First-principles data

Within GGA-PBEsol, CoPdGeSi (Pmn21) (on the lattice of CoNiGeSi) is found to have a mean nearest-neighbor separation of 2.269 Å and a mean Pd-site bond distance (CN = 10) of 2.514 Å. Within PW91, a nanosheet of GeBi2Se2Te2 (-1% uniaxial strain in its plane, at right angles to a shortest lattice vector) (remark: doubtful) is found to have a vacuum work function of 4.50 eV. A nanosheet of VSnS4 (+2% uniaxial strain in its plane, at right angles to a shortest lattice vector) was studied in GGA-PBE, where its calculated band gap Eg equals 0.00 eV. lanthanum scandate (LaScO3) (P3m1) was studied in MACE-MPA-0 (machine-learned potential), where its cell volume per atom equals 14.3 Å^3/atom. As measured, LaScO3 (Pnma) has a volume of 13.31 Å³/atom (diffraction). Within r²SCAN, gadolinium oxide (Gd2O3) (P-3m1) (on the lattice of La2O3) (remark: without LO-TO splitting) is found to have a maximum zone-center phonon frequency (no LO-TO splitting) of 424 1/cm. Experimentally, unstrained Gd2O3 (Ia-3) has a highest zone-centre phonon of 569 cm⁻¹ (powder, Raman). Within DFT-LDA, HgTe (F-43m) is found to have a longitudinal wave velocity of the polycrystalline aggregate of 2.882 km/s, an isotropic aggregate VS of 1.369 km/s and a ΘD (elastic) of 142.7 K. Experimentally, it has a longitudinal speed of sound of 2.76 km/s (298 K) and a Debye temperature of 144 K (sphalerite, 0 K). Within PET-OMAD-S (machine-learned potential), CdPt2 (Fd-3m) (remark: without LO-TO splitting) is found to have a maximum zone-center phonon frequency (no LO-TO splitting) of 264 1/cm. Within LAK, gold (Au) (Fm-3m) is found to have a cell volume per atom of 19.3 Å^3/atom. As measured, Au (Fm-3m) has a volume of 16.96 Å³/atom (diffraction).